DFT (LDA) predicts that orthorhombic SiSe2 has a lattice constant a of 6.079 Å, a lattice constant b of 8.821 Å and a lattice constant c of 5.807 Å. Experiment gives it a = 6.003 Å (quoted from Pearson's Handbook, on the paper's own axes). PBE+U predicts that bismuth manganese oxide (BiMn2O5) in No. 55 has an energy of formation of -1.8 eV/atom. DFT-HSE06 predicts that cubic vacancy-ordered double perovskite Rb2TeI6 has a calculated band gap of 2.0 eV. Measurements on Rb2TeI6 (P4/mnc) find an optical gap of 1.46 eV (300 K, diffuse reflectance). vdW-DF2 predicts that epsilon-Cu3Sn in No. 63 has a volume of 17 Å³/atom. Experiment gives it a volume of 14.27 Å³/atom (293 K, diffraction). HSEsol predicts that Mn2Al3Si3O11(OH)3 in No. 11 has a lattice constant a of 8.585 Å, a lattice constant b of 5.712 Å, a lattice constant c of 9.597 Å and a cell angle β of 109.19 degrees. MS2 gives AsI3 in R-3 a calculated band gap of 2.5 eV. As measured, AsI3 (R-3) has a band gap of 2.08 eV (293 K, indirect, optical absorption). PET-OMATPES (a learned potential that was trained on r²SCAN), at its own relaxed structure and not DFT's predicts that tetragonal Mn2B has a volume of 9 Å³/atom. Experimentally, it has a volume of 9.29 Å³/atom (diffraction). DFT-PBE gives barium gallium tin selenide (Ba4Ga4SnSe12) in No. 114 a volume of 30 Å³/atom. When Ba4Ga4SnSe12 (P-421c) is measured, the volume is 28.69 Å³/atom (153 K, diffraction).